- Ni2GeSi in P21/m, +1.2% uniaxial strain along [100]: GGA-PBEsol unit cell dimension a 5.290 angstrom, unit-cell edge length b 3.351 angstrom, lattice parameter c 5.655 angstrom, theoretical density 7.225 g cm⁻³, nearest-neighbor distance averaged over all atoms 2.296 angstrom, shortest Ge–neighbor distance in the first coordination shell 2.332 angstrom
- γ-TeO2 in P212121, +1.6% uniaxial strain along [100]: GGA-PBE unit cell dimension a 4.548 angstrom, unit-cell edge length b 5.108 angstrom, lattice parameter c 8.805 angstrom, theoretical density 5.183 g cm⁻³, nearest-neighbor distance averaged over all atoms 1.898 angstrom, shortest Te–neighbor distance in the first coordination shell 1.882 angstrom; vs lab value: TeO2 (P212121): a = 4.351, b = 4.898, c = 8.576 Å (diffraction, on the paper's own axes); unstrained TeO2 (phase not stated): density = 5.91 g/cm³ (one of two forms listed, form not named)
- rhombohedral SiSn in R3m, No. 160: GGA-PBEsol unit cell dimension a 4.214 angstrom, lattice parameter c 41.88 angstrom, theoretical density 4.542 g cm⁻³, nearest-neighbor distance averaged over all atoms 2.525 angstrom, shortest Sn–neighbor distance in the first coordination shell 2.586 angstrom, d_max from Sn to its first coordination shell 2.806 angstrom
- monoclinic WSTe in Cm, No. 8, -0.8% uniaxial strain along [100]: PBE+D3(BJ) unit cell dimension a 13.46 angstrom, unit-cell edge length b 3.337 angstrom, lattice parameter c 10.26 angstrom, theoretical density 8.920 g cm⁻³, nearest-neighbor distance averaged over all atoms 2.501 angstrom, shortest S–neighbor distance in the first coordination shell 2.391 angstrom
- tetragonal AlGaP2 in P-4m2, No. 115, +1.5% biaxial strain in the (001) plane: GGA-PBE unit cell dimension a 3.955 angstrom, lattice parameter c 10.84 angstrom, theoretical density 3.107 g cm⁻³, nearest-neighbor distance averaged over all atoms 2.395 angstrom, shortest Ga–neighbor distance in the first coordination shell 2.398 angstrom, d_max from Ga to its first coordination shell 2.402 angstrom
- monoclinic CoCr2P3 in Pm, No. 6: GGA-PBE unit cell dimension a 5.262 angstrom, unit-cell edge length b 3.104 angstrom, lattice parameter c 17.67 angstrom, β (conventional cell) 90.20 deg
- Ni, spins ferromagnetic: GGA-PBE unit cell dimension a 3.518 angstrom, theoretical density 8.950 g cm⁻³, nearest-neighbor distance averaged over all atoms 2.488 angstrom; vs lab value: Ni (cubic, Fm-3m): a = 3.524 Å; Ni (fcc, Fm-3m): density = 8.8 g/cm³ (293 K)
- CdGa4As4S in R3m: r²SCAN unit cell dimension a 4.021 angstrom, lattice parameter c 49.76 angstrom, theoretical density 5.171 g cm⁻³, nearest-neighbor distance averaged over all atoms 2.437 angstrom
- hexagonal Ni9Ca5As7 in P-6, No. 174: GGA-PBE unit cell dimension a 10.17 angstrom, lattice parameter c 3.958 angstrom
- rhombohedral Ag2ReCl6 in R-3, No. 148, -1.6% biaxial strain in the (0001) plane: rev-vdW-DF2 unit cell dimension a 6.405 angstrom, lattice parameter c 17.01 angstrom, theoretical density 5.067 g cm⁻³, nearest-neighbor distance averaged over all atoms 2.406 angstrom, shortest Re–neighbor distance in the first coordination shell 2.367 angstrom, d_max from Re to its first coordination shell 2.367 angstrom; vs lab value: unstrained Ag2ReCl6 (R-3): a = 6.573, c = 16.731 Å (293 K, diffraction)
- hexagonal SnRu3YSi in P-6m2, No. 187, +1.2% biaxial strain in the (0001) plane: GGA-PBE unit cell dimension a 5.738 angstrom, lattice parameter c 3.863 angstrom, theoretical density 8.125 g cm⁻³, nearest-neighbor distance averaged over all atoms 2.639 angstrom, shortest Ru–neighbor distance in the first coordination shell 2.477 angstrom, d_max from Ru to its first coordination shell 3.051 angstrom
- Ag5Cu2Al5 in P3m1: rev-vdW-DF2 unit cell dimension a 2.861 angstrom, lattice parameter c 26.87 angstrom, theoretical density 6.989 g cm⁻³, nearest-neighbor distance averaged over all atoms 2.737 angstrom, shortest Cu–neighbor distance in the first coordination shell 2.538 angstrom, d_max from Cu to its first coordination shell 2.861 angstrom
- monoclinic FeCuI4 in Cm, No. 8, -4.5% biaxial strain in the (001) plane: rev-vdW-DF2 unit cell dimension a 6.762 angstrom, unit-cell edge length b 3.684 angstrom, lattice parameter c 13.64 angstrom, theoretical density 6.129 g cm⁻³, nearest-neighbor distance averaged over all atoms 2.720 angstrom, shortest I–neighbor distance in the first coordination shell 2.692 angstrom
- HfS2, sheet: GGA-PBE unit cell dimension a 3.650 angstrom, nearest-neighbor distance averaged over all atoms 2.556 angstrom, thickness between the outermost atoms 2.891 angstrom
- triclinic SnPb5S4Se2 in P1, No. 1, +1% biaxial strain in the (001) plane: GGA-PBEsol unit cell dimension a 4.243 angstrom, unit-cell edge length b 8.488 angstrom, lattice parameter c 9.395 angstrom, theoretical density 7.467 g cm⁻³, nearest-neighbor distance averaged over all atoms 2.912 angstrom, relative change in the (001) interplanar spacing -0.168 %
- W2Mo5 in C2/m: GGA-PBEsol unit cell dimension a 9.422 angstrom, unit-cell edge length b 4.435 angstrom, lattice parameter c 5.205 angstrom, theoretical density 13.01 g cm⁻³, nearest-neighbor distance averaged over all atoms 2.715 angstrom, β (conventional cell) 95.69 deg
- orthorhombic Al4TaTi in Amm2, No. 38: GGA-PBE unit cell dimension a 3.786 angstrom, unit-cell edge length b 3.939 angstrom, lattice parameter c 13.15 angstrom, theoretical density 5.702 g cm⁻³, nearest-neighbor distance averaged over all atoms 2.733 angstrom
- GeSe, sheet: GGA-PBE unit cell dimension a 3.665 angstrom, nearest-neighbor distance averaged over all atoms 2.564 angstrom, thickness between the outermost atoms 1.448 angstrom
- monoclinic WNbS4 in Cm, No. 8, +1.2% biaxial strain in the (100) plane: PBE+D3(BJ) unit cell dimension a 11.88 angstrom, unit-cell edge length b 3.269 angstrom, lattice parameter c 5.678 angstrom, theoretical density 6.182 g cm⁻³, nearest-neighbor distance averaged over all atoms 2.424 angstrom, shortest S–neighbor distance in the first coordination shell 2.412 angstrom
- trigonal GaInNAs in P3m1, No. 156, +2.4% uniaxial strain along [0001]: GGA-PBEsol unit cell dimension a 3.731 angstrom, lattice parameter c 6.336 angstrom, theoretical density 5.944 g cm⁻³, nearest-neighbor distance averaged over all atoms 2.140 angstrom, shortest N–neighbor distance in the first coordination shell 1.958 angstrom, d_max from N to its first coordination shell 1.958 angstrom
- monoclinic Sb4O3S3 in C2, No. 5: PBE+D3(BJ) unit cell dimension a 11.05 angstrom, unit-cell edge length b 4.109 angstrom, lattice parameter c 10.94 angstrom, theoretical density 4.853 g cm⁻³, nearest-neighbor distance averaged over all atoms 2.177 angstrom, β (conventional cell) 119.6 deg
- La3TiAl2O9 in P4/mmm: GGA-PBE unit cell dimension a 3.865 angstrom, lattice parameter c 11.60 angstrom, theoretical density 6.350 g cm⁻³, nearest-neighbor distance averaged over all atoms 2.070 angstrom, shortest La–neighbor distance in the first coordination shell 2.703 angstrom, d_max from La to its first coordination shell 2.789 angstrom
- trigonal Ni6Co2Si3Ge in P3m1, No. 156: GGA-PBEsol unit cell dimension a 3.886 angstrom, lattice parameter c 9.857 angstrom, theoretical density 8.076 g cm⁻³, nearest-neighbor distance averaged over all atoms 2.310 angstrom, shortest Si–neighbor distance in the first coordination shell 2.245 angstrom, d_max from Si to its first coordination shell 2.585 angstrom
- HfTi2VO8 in Pmmm: GGA-PBE unit cell dimension a 3.034 angstrom, unit-cell edge length b 6.622 angstrom, lattice parameter c 6.625 angstrom, theoretical density 5.653 g cm⁻³, nearest-neighbor distance averaged over all atoms 1.971 angstrom
- ZrWTe8 in P422, -2% biaxial strain in the (110) plane: GGA-PBEsol unit cell dimension a 6.449 angstrom, lattice parameter c 6.744 angstrom, theoretical density 7.675 g cm⁻³, nearest-neighbor distance averaged over all atoms 2.832 angstrom, shortest Zr–neighbor distance in the first coordination shell 2.927 angstrom, d_max from Zr to its first coordination shell 2.929 angstrom
- monoclinic VTa3 in P2/m, No. 10, -0.8% biaxial strain in the (001) plane: GGA-PBEsol unit cell dimension a 2.780 angstrom, unit-cell edge length b 4.484 angstrom, lattice parameter c 5.377 angstrom, theoretical density 14.94 g cm⁻³, nearest-neighbor distance averaged over all atoms 2.745 angstrom, shortest Ta–neighbor distance in the first coordination shell 2.733 angstrom
- tetragonal Ga4Cr9SmC in I4/mcm, No. 140: GGA-PBE unit cell dimension a 8.557 angstrom, lattice parameter c 11.46 angstrom
- monoclinic Sn4Ge3Si5 in Cm, No. 8, +2% biaxial strain in the (010) plane: DFT-LDA unit cell dimension a 11.59 angstrom, unit-cell edge length b 4.061 angstrom, lattice parameter c 13.97 angstrom, theoretical density 4.207 g cm⁻³, nearest-neighbor distance averaged over all atoms 2.452 angstrom, shortest Si–neighbor distance in the first coordination shell 2.329 angstrom
- monoclinic FeNaRbO2 in C2/c, No. 15: PBE+U unit cell dimension a 6.601 angstrom, unit-cell edge length b 10.46 angstrom, lattice parameter c 5.839 angstrom, β (conventional cell) 123.7 deg
- orthorhombic VEu2GdC7 in Cmcm, No. 63: PBE+U unit cell dimension a 3.708 angstrom, unit-cell edge length b 13.10 angstrom, lattice parameter c 12.75 angstrom
- HfZrC2 in R-3m: GGA-PBEsol unit cell dimension a 3.281 angstrom, lattice parameter c 32.15 angstrom, theoretical density 9.768 g cm⁻³, nearest-neighbor distance averaged over all atoms 2.316 angstrom
- monoclinic In4S3Se3 in P2/m, No. 10, -1.5% biaxial strain in the (001) plane: r²SCAN+D3(BJ) unit cell dimension a 6.606 angstrom, unit-cell edge length b 3.819 angstrom, lattice parameter c 9.450 angstrom, theoretical density 5.519 g cm⁻³, nearest-neighbor distance averaged over all atoms 2.600 angstrom, shortest In–neighbor distance in the first coordination shell 2.511 angstrom